First-principles data

WNbTa2Se8 (space group No. 2) was studied in GGA-PBE (remark: doubtful: it includes the strain energy of another functional's geometry), where its ΔEf equals -0.5 eV/atom. Within r²SCAN+D4, BiS2 (space group C2/m) is found to have a ΔEf of -0.4 eV/atom. aluminum antimonide (under uniaxial strain of -0.8% in the [110] direction) was studied in PBE+D3(BJ) (remark: without LO-TO splitting), where its highest optical phonon frequency at Γ equals 319 1/cm. Measurements on unstrained AlSb (F-43m) find a highest zone-centre phonon of 319 cm⁻¹ (infrared reststrahlen reflectivity). Within PBE+D3(BJ), Mo4S4SeTe3 (space group Cm) (+1.6% biaxial strain in the (100) plane, other dimensions held) is found to have a ⟨dNN⟩ of 2.502 Å, a min. Te–1NN distance of 2.695 Å and a distance from tellurium to the furthest atom in its first coordination sphere of 2.719 Å. Within GGA-PBE, kagome Sn6Mn6Lu (moments aligned ferromagnetically) is found to have a ΔEf of -0.1 eV/atom. Within GFN1-xTB (tight binding), a nanosheet of lead(II) selenide (under an in-plane biaxial strain of -2%) is found to have a frequency of the lowest Γ-point optical mode (negative values denote imaginary frequencies) of 45.20 1/cm. SnGe (space group F-43m) was studied in SCAN (remark: doubtful), where its N(E) within ~0.2 eV of EF equals 0.033 states/eV per atom. PtNbS4 (space group No. 12) was studied in PBE+D3(BJ), where its crystal density equals 6.122 g cm⁻³, its ⟨dNN⟩ equals 2.425 Å, its lattice parameter a equals 12.39 Å, its lattice parameter b equals 3.479 Å, its cell length c equals 5.959 Å and its cell angle beta (conventional cell) equals 118.5 deg. Within GGA-PBEsol, C1b CoMnSb is found to have a volume of 16 Å^3/atom. wolframite-type gallium tantalate was studied in GGA-PBEsol, where its shear modulus (VRH average) equals 89.25 GPa, its isotropic Young's modulus in the Voigt–Reuss–Hill (VRH) scheme equals 234.7 GPa, its ν_VRH equals 0.315, its polycrystalline longitudinal sound velocity equals 6.356 km/s and its S-wave velocity of the polycrystalline material equals 3.302 km/s. hexagonal close-packed titanium was studied in PBE+rVV10L, where its calculated band gap Eg equals 0.0 eV. In experiments on it, the band gap is 0 eV (a metal, no gap). NiCoSi2 (space group No. 26) (-1.6% isotropic strain within the (001) plane) was studied in GFN1-xTB (tight binding), where its E(ε) − E(0) equals 3.124 meV per atom and its average of the two in-plane principal stresses (tension taken as positive) equals -2.314 GPa. Within GGA-PBE, AlRuNbTi (space group No. 216) (under 2.5 GPa pressure) is found to have a N(E) within ~0.2 eV of EF of 1.327 states/eV per atom and a Fermi velocity averaged over the Fermi surface of 2.445 10⁵ m/s. Al6CoRhRu4 (space group No. 99) (+2.25% isotropic strain within the (001) plane) was studied in r²SCAN, where its E(ε) − E(0) equals 15.92 meV per atom and its average of the two in-plane principal stresses (tension taken as positive) equals 8.181 GPa. PdN6H12O4 (space group C2/m) (+2.4% biaxial strain in the (001) plane) was studied in r²SCAN+rVV10, where its volume equals 9 Å^3/atom. Within SevenNet-l3i5+D3(BJ) (machine-learned potential), SnZrBa2O6 (space group No. 123) (remark: without LO-TO splitting) is found to have a highest optical phonon frequency at Γ of 697 1/cm. Within GGA-PBE, CaBaF2Cl2 (space group No. 166) (under 1 GPa pressure) is found to have a hole eff. mass (directional harmonic avg.) of 4.088 m0. Within GGA-PBEsol, zinc silicon nitride (space group No. 160) is found to have a calculated smallest valence-to-conduction band gap at the same k-point of 0.702 eV. Within GGA-PBEsol, SnPtY (space group No. 216) is found to have a frequency of the lowest Γ-point optical mode (negative values denote imaginary frequencies) of 111.9 1/cm. Hg2Cd4SeS5 (space group No. 156) was studied in HSE06@PBE, where its calculated smallest valence-to-conduction band gap at the same k-point equals 1.129 eV. KMgScN2 (space group P-4m2) was studied in AM05, where its frequency of the lowest Γ-point optical mode (negative values denote imaginary frequencies) equals 55.04 1/cm. Within GGA-PBEsol, Cu6Au (space group No. 166) (under uniaxial strain of -1% in the [0001] direction) is found to have a volume of 12 Å^3/atom. Hf5SnN8 (space group No. 166) was studied in GLLB-SC, where its calculated smallest valence-to-conduction band gap at the same k-point equals 3.230 eV. Within LDA, ordered PbI0.25Cl1.75 (space group No. 6) is found to have a frequency of the lowest Γ-point optical mode (negative values denote imaginary frequencies) of 23.94 1/cm, an average high-frequency dielectric constant of 6.114 and a mean long-wavelength refractive index of 2.473. Within PET-OMat-S (machine-learned potential), Ni2HfSi2 (space group No. 139) (-1.6% isotropic strain within the (001) plane) is found to have an E(ε) − E(0) of 3.931 meV per atom and an average of the two in-plane principal stresses (tension taken as positive) of -3.053 GPa. MnFe2Co (space group C2/m) (-3.6% uniaxial strain along [100], other dimensions held) was studied in LDA, where its magnetic moment per atom equals 2.1 Bohr magnetons per atom. 8H-silicon carbide (space group No. 186) (under uniaxial strain of +0.75% in the [11-20] direction) was studied in GGA-PBE, where its average Poisson strain equals -0.109 %. GaInLu2O6 (space group No. 146) was studied in SevenNet-l3i5 (machine-learned potential), where its ΔEf equals -2.6 eV/atom. Within PET-OMAD-S (machine-learned potential), ordered Sn0.5Ge0.5S (space group No. 123) is found to have a volume of 21 Å^3/atom. Ag2HgO2 (space group I4/mmm) was studied in GGA-PBEsol (remark: doubtful: it includes the strain energy of another functional's geometry), where its ΔEf equals 0.0 eV/atom. Within GGA-PBE, cubic lithium bismuthide (space group No. 225) (+2.4% isotropic strain within the (001) plane) is found to have an E(ε) − E(0) of 2.325 meV per atom and an average of the two in-plane principal stresses (tension taken as positive) of 0.782 GPa. Within HSE, Ga2In2P3F3 (space group No. 146) is found to have a calculated band gap Eg of 0.0 eV.